* K<sub>6</sub>Si<sub>2</sub>O<sub>7</sub> (P2<sub>1</sub>/c, No. 14): DFT (r2SCAN) (remark: doubtful) hole mass (harmonic mean over directions) 7.452 m_e
* CuAl (Pm-3m): DFT-PBEsol density of states within about 0.2 eV of the Fermi level 0.323 states/eV per atom, mean Fermi velocity 8.850 10⁵ m/s
* TaReS<sub>2</sub>Te<sub>2</sub> (Imm2, No. 44), -1.5% (010) biaxial strain: DFT-PBEsol density of states within about 0.4 eV of the Fermi level 0.484 states/eV per atom, energy relative to the unstrained cell 3.692 meV/atom, mean in-plane stress, positive in tension -1.759 GPa
* Li4CuMnO4 (P2/m): DFT-PBE lattice constant a 5.413 Å, lattice constant b 2.828 Å, lattice constant c 6.671 Å, density 3.546 g/cm³, mean distance to the nearest neighbour 1.943 Å, β of the conventional cell 105.4 °
* SiZrO<sub>4</sub> (I-4m2, No. 119), -2.4% (001) biaxial strain: rigid-ion Morse (force field) (remark: doubtful: it relaxed to a cell whose proportions differ from the given one's by over 8%) volume 11 Å³ per atom; vs expt.: unstrained SiZrO4 (I41/amd): volume = 10.99 Å³/atom (diffraction)
* Cu<sub>2</sub>ZnHfS<sub>4</sub> (I-4, No. 82): PET-OMAD-S (machine-learned potential) lowest optical phonon at the zone centre (negative if imaginary) 67.09 cm⁻¹
* BAs (Fmm2, No. 42): rVV10 (remark: without LO-TO splitting) highest zone-center phonon 805 cm⁻¹; vs expt.: BAs (zinc blende, F-43m): highest zone-centre phonon = 698 cm⁻¹ (single crystal, 294 K, Raman spectroscopy)
* hcp Cu (P6<sub>3</sub>/mmc, No. 194), +1.6% (0001) biaxial strain: SevenNet-0 (machine-learned potential) (remark: without LO-TO splitting) highest zone-center phonon 241 cm⁻¹
* NbWO5 (Pm), at 12 GPa: AM05 theoretical band gap 0.0 eV
* ordered Na<sub>0.5</sub>Li<sub>0.5</sub>TaO<sub>2</sub> (P-3m1, No. 164), +1.6% (0001) biaxial strain: PET-OMat-S (machine-learned potential) energy relative to the unstrained cell 8.122 meV/atom, mean in-plane stress, positive in tension 7.497 GPa
* SrTiO<sub>3</sub> (R3m, No. 160): WC (remark: doubtful: it includes the strain energy of another functional's geometry) energy relative to the P4mm structure -0.03 meV/atom
* WGe<sub>2</sub>SiO<sub>8</sub> (Immm, No. 71), +2.4% (001) biaxial strain: DFT (LDA) volume 10 Å³ per atom
* ScTlSe2 (R-3m), -1.2% uniaxial strain along [0001]: PET-OMat-S (machine-learned potential) lowest optical phonon at the zone centre (negative if imaginary) 45.55 cm⁻¹
* Te<sub>8</sub>Se (C2, No. 5): DFT-PBEsol volume 31 Å³ per atom
* ordered Sn<sub>0.75</sub>Ge<sub>0.25</sub>O<sub>2</sub> (C2/m, No. 12), +1% (001) biaxial strain: DFT-PBEsol electron effective mass 0.17 electron masses
* TaW2Mo (P2/m), +1.5% biaxial strain in the (001) plane: DFT-PBEsol volume 16 Å³ per atom
* PdTaNbS6, sheet, +3% biaxial strain in its plane: DFT-PBEsol density of states within about 0.2 eV of the Fermi level 0.140 states/eV per atom, energy relative to the unstrained cell 18.44 meV/atom, mean in-plane stress, positive in tension 3.062 N/m
* ordered W<sub>0.25</sub>Mo<sub>0.75</sub>S<sub>2</sub> (P-6m2, No. 187), ε<sub>biax</sub> = -2.4% in the (0001) plane, all other strains zero: rVV10 (remark: without LO-TO splitting) highest zone-center phonon 457 cm⁻¹
* Sn<sub>7</sub>Si<sub>5</sub> (P3m1, No. 156): GFN1-xTB (tight binding) volume 29 Å³ per atom
* ZrPtSe<sub>2</sub>Te<sub>2</sub>, two-dimensional structure: HSEsol (remark: doubtful: the step to a band edge, which was taken from another method's bands, may not hold here) electron affinity 4.4 eV
* GeF<sub>2</sub> (P2<sub>1</sub>2<sub>1</sub>2<sub>1</sub>, No. 19): rev-vdW-DF2 volume 16 Å³ per atom; vs expt.: volume = 16.73 Å³/atom (diffraction)
* rock-salt VC (Fm-3m, No. 225), -1.6% (001) biaxial strain: GFN1-xTB (tight binding) (remark: without LO-TO splitting) highest zone-center phonon 484 cm⁻¹
* Se (P3<sub>1</sub>21, No. 152), +1.5% (0001) biaxial strain: PBE+D3(BJ) (remark: without LO-TO splitting) highest zone-center phonon 206 cm⁻¹; vs expt.: unstrained Se (trigonal, P3121): highest zone-centre phonon = 233 cm⁻¹ (vibrational spectroscopy)
* MgO, +3% (111) biaxial strain: DFT (LDA) energy relative to the unstrained cell 19.53 meV/atom, mean in-plane stress, positive in tension 10.74 GPa